Computed values

Crystal & Symmetry & System & Functional & Remark & Result & measured \\
\hline
yttrium rhodium silicide (YRh$_{2}$Si$_{2}$) & I4/mmm, No. 139 & (100) surface plane, slab thickness = 4.0 Å & PBEsol & doubtful & DOS within ~0.2 eV of E$_{F}$ 0.714 states/eV per atom & - \\
CsO$_{2}$ (cesium superoxide) & I4/mmm, No. 139 & neutral Cs-site vacancy ($\mathrm{V_{Cs}}$), in-plane strain: -2% biaxial, plane: (001), cell size: 24 atoms, μ_Cs at the Cs-rich limit & AM05 & doubtful: it includes the strain energy of another functional's geometry & defect formation energy 3.11 eV & - \\
cubic strontium stannate & - & Hf incorporated on the Sn sublattice ($\mathrm{Hf_{Sn}}$), 1 out of 8 & PBE & - & lattice parameter a 4.113 Å; ⟨d⟩ from the doped site to its 6 NNs 2.065 Å; relative variation of the volume per atom 0.360 % & - \\
zinc blende tin carbide & F$\bar{4}$3m, No. 216 & (110) surface plane, H-capped slab of thickness 9.0 Å & HSE06@PBE & - & calculated direct band gap 2.587 eV & - \\
TaNbS2Te2 & P-6m2 & neutral Nb vacancy, 24-atom cell & PBE+D3(BJ) & doubtful & DOS within ~0.4 eV of E$_{F}$ 0.598 states/eV per atom & - \\
Li5TiNAs2 & P4/mmm & V substituting for Ti, 1 in 4 & HSEsol & - & total spin moment m$_{s}$ of the cell 0.919 μB; maximum site-projected spin moment 0.911 μB & - \\
rock-salt AgCl & Fm-3m & (001) surface, 11.2 Å film & PBE & - & surface energy γ 0.12 J m⁻² & - \\
rammelsbergite (nickel diarsenide) & Pnnm, No. 58 & (010) surface plane, slab thickness = 11.5 Å & LDA & - & DOS within ~0.2 eV of E$_{F}$ 0.494 states/eV per atom & - \\
GaPO$_{4}$ (gallium phosphate) & I$\bar{4}$, No. 82 & (100) surface plane, slab thickness = 9.9 Å & HSE06@PBE & - & electron affinity 4.73 eV & - \\
NiO$_{8}$ICl & R3, No. 146 & freestanding sheet, number of layers: 2 & r2SCAN & - & calculated E$_{g}$ 1.84 eV & - \\
alpha-sodium disulfide & - & (10$\bar{1}$0) surface plane, slab thickness = 4.4 Å & PBEsol & - & electron affinity 2.49 eV & - \\
Suzuki phase MnNa$_{6}$Cl$_{8}$ & - & neutral Na-site vacancy ($\mathrm{V_{Na}}$), supercell of 30 atoms & PBEsol & - & average outward movement of the atoms coordinating the defect site 0.081 Å; maximum atomic displacement in the host lattice 0.192 Å & - \\
NbSe$_{2}$ (niobium diselenide) & P6$_{3}$/mmc, No. 194 & freestanding sheet, 1L & PBE+D3(BJ) & - & E$_{vac}$ − E$_{F}$ 5.49 eV & NbSe2 (P63/mmc): work function 5.9 eV \\
cadmium zinc selenide (Cd$_{4}$ZnSe$_{5}$) & Cm, No. 8 & - & PW91 & - & hole effective mass (harmonic mean over directions) 0.165 mₑ & - \\
cuprite (cuprous oxide) & - & (111) surface plane, slab thickness = 9.8 Å & PBEsol & - & average nearest-neighbor distance 1.829 Å; distance between the top and bottom atomic planes of the slab 8.681 Å; shortest interatomic contact 1.806 Å & - \\
SnMg$_{2}$GeO$_{6}$ & R3, No. 146 & neutral Sn-site vacancy ($\mathrm{V_{Sn}}$), supercell of 40 atoms & PBE & - & total spin moment m$_{s}$ of the cell 4 μB; maximum site-projected spin moment 0.364 μB & - \\
3R-niobium disulfide & R3m, No. 160 & freestanding sheet, 1L & r2SCAN+rVV10 & - & E$_{vac}$ − E$_{F}$ 6.20 eV & - \\
Ta-Ni compound TaNi$_{3}$ & Pmmn, No. 59 & (100) surface plane, slab thickness = 4.2 Å & PET-OMat-S (machine-learned potential) & - & surface energy γ 2.25 J m⁻² & - \\
Co-Cu-Al compound CoCuAl$_{2}$ & Pmn2$_{1}$, No. 31 & - & PBEsol & - & mean atomic volume 12.2 Å³ per atom & - \\
As2Te3 & C2/m & sheet, 2 layers & PBE+D3 & - & valence band maximum below the vacuum level 4.70 eV & - \\
GeBi2Te4 & R-3m & sheet, 1 layer & r2SCAN+rVV10 & - & valence band maximum below the vacuum level 5.35 eV & - \\
Pd-Cd compound PdCd$_{3}$ & - & (111)-cut slab, thickness ≈ 7 Å, Al substituted for the outermost Cd & PBEsol & doubtful & DOS within ~0.2 eV of E$_{F}$ 0.457 states/eV per atom & - \\
tantalum molybdenum sulfide (TaMoS$_{4}$) & P$\bar{6}$m2, No. 187 & - & PBE & - & DOS within ~0.4 eV of E$_{F}$ 0.331 states/eV per atom & - \\
molybdenum tungsten sulfide (MoWS$_{4}$) & C2/m, No. 12 & freestanding sheet, number of layers: 2 & vdW-DF-C09 & - & electron affinity 4.16 eV & - \\